First-principles data

Q: What does r²SCAN give for MgCdZn2S4 in Amm2?
A: The enthalpy of formation is -1.09 eV atom⁻¹.

Q: What does r²SCAN give for SnInAg9Au in P4mm, No. 99?
A: The average volume per atom is 18.2 Å³/atom.

Q: What does LAK give for RuNiCu2 in P4/mmm?
A: The DOS near EF (about ±0.2 eV) is 0.827 states/eV per atom, the mean magnitude of the group velocity on the Fermi surface is 2.994 10⁵ m/s, the spin polarization near EF is -64.11 % and the highest spin moment of any atom is 1.831 μB.

Q: What does PET-OMat-S (machine-learned potential) give for WSiC2 in P3m1?
A: The GH is 73.74 GPa, the Hill Young's modulus EH is 198.9 GPa, the elastic stiffness c11 is 337.5 GPa, the elastic stiffness c12 is 145.4 GPa, the elastic stiffness c13 is 138.4 GPa and the elastic stiffness c33 is 468.3 GPa.

Q: What does GGA-PBEsol give for Ga10Fe2HfSr in Pmmm, No. 47 (remark: doubtful: it includes the strain energy of another functional's geometry)?
A: The enthalpy of formation is -0.28 eV atom⁻¹.

Task: estimate the GFN1-xTB (tight binding) result for B6N5As in Cm.
Answer: average volume per atom 7.2 Å³/atom

Q: What does SevenNet-0 (machine-learned potential) give for wurtzite InAs?
A: The average volume per atom is 29.6 Å³/atom.
In experiments on InAs (F-43m), the volume is 27.79 Å³/atom (diffraction).

Task: estimate the GGA-PBE result for BiGaIr2 in P-6m2, No. 187.
Answer: volumetric mass density 14.20 g/cm3, avg. NN distance rNN 2.644 angstrom, unit cell dimension a 3.990 angstrom, unit-cell edge length c 5.622 angstrom and ⟨d⟩ from the Bi site to its 6 NNs 2.758 angstrom

Q: What does HSE give for TiCl4 in P2/c, No. 13 (-2.4% (001) biaxial strain)?
A: The computed minimum direct energy gap is 3.771 eV.

Q: What does GGA-PBEsol give for ordered Ga0.5Al0.5As in P3m1, No. 156?
A: The average volume per atom is 22.8 Å³/atom.

Q: What does LDA give for vacancy-ordered double perovskite PdCs2Cl6 in Fm-3m, No. 225 (constrained to the Cs2PdBr6 lattice)?
A: The computed minimum direct energy gap is 1.444 eV.

Q: What does GGA-PBEsol give for TaAlBa2O6 in P4/mmm, No. 123 (-2% (001) biaxial strain)?
A: The elastic strain energy is 12.18 meV/atom and the average of the two in-plane principal stresses (tension taken as positive) is -7.664 GPa.

Q: What does GGA-PBE give for SnCuAg in I4/mmm, No. 139 ([110] axis strained uniaxially by +1.2%)?
A: The average volume per atom is 19.1 Å³/atom.

Task: estimate the GGA-PBEsol result for GaScO3 in R3c, No. 161 (at 7.5 GPa).
Answer: average volume per atom 10.3 Å³/atom

Q: What does r²SCAN give for Ni2H in R-3m, No. 166 (NSP calculation) (remark: doubtful: it includes the strain energy of another functional's geometry)?
A: The ΔE relative to the ferromagnetic (FM) start is 12.41 meV per Ni atom.

Task: estimate the PW91 result for CdRb2Se2O6 in R-3m, No. 166 (remark: doubtful).
Answer: harmonic mean of the directional hole effective masses 7.204 m0